Computed values

| crystal | symmetry | system | theory | result | measured |
|---|---|---|---|---|---|
| O11Ta2W2 | #166 | - | DD-r2SCANH | calculated VBM–CBM gap 5.4 eV | - |
| Al2As2GaSb | #119 | at a pressure of 1.5 GPa | DFT-HSE06 | calculated VBM–CBM gap 1.8 eV | - |
| zinc germanium nitride | #122 | - | WC | V/N 11 Å³/atom | ZnGeN2 (Pna21): volume = 11.40 Å³/atom (diffraction) |
| AuCoPdSn2 | #156 | - | MS1 | formation enthalpy -0.2 eV atom⁻¹ | - |